Calculated properties

monoclinic C8H4N2 (space group P2_1/c, monoclinic), at 0.5 GPa / PET-OMat-S+D3(BJ) (machine-learned potential) / volume: 10.6 Å³ per atom [measured: C8H4N2 (P21/c) at ambient pressure: volume 11.77 Å³/atom (293 K, diffraction)]
trigonal Cd4Zn4Se7Te (space group P3m1, trigonal) / HSE / computed min. direct gap: 0.763 eV
hexagonal Sc3O (space group P6_322, hexagonal), biaxially strained by +1.5% in the (0001) plane, cell otherwise fixed / r²SCAN / N(E) within ~0.2 eV of EF: 1.256 states/eV per atom / strain energy Es: 4.987 meV atom⁻¹ / avg. in-plane stress (+ = tension): 3.045 GPa
orthorhombic In2Au4SbBi (space group Fmmm, orthorhombic) / GGA-PBEsol / N(E) within ~0.4 eV of EF: 0.382 states/eV per atom
tetragonal RbTlCu2F6 (space group I422, tetragonal), at 4 GPa / PBEsol+D3(BJ) / N(E) within ~0.2 eV of EF: 0.318 states/eV per atom
rhombohedral BaLi4Sb2 (space group R-3m, rhombohedral) / GGA-PBEsol / computed VBM–CBM gap: 0.44 eV
rhombohedral Nb4GaC2 (space group R-3m, rhombohedral), [11-20] axis strained uniaxially by -1% / GGA-PBEsol / N(E) within ~0.2 eV of EF: 0.420 states/eV per atom / strain energy Es: 1.315 meV atom⁻¹ / uniaxial normal stress (compression negative): -2.924 GPa
ScTeCl, 2D slab / r²SCAN / mean distance to the closest neighbouring atom: 2.748 angstrom / vertical height h between the lowest and highest atoms: 3.135 angstrom / a: 3.944 angstrom / mean bond length between the Sc site and its 6 nearest neighbours: 2.766 angstrom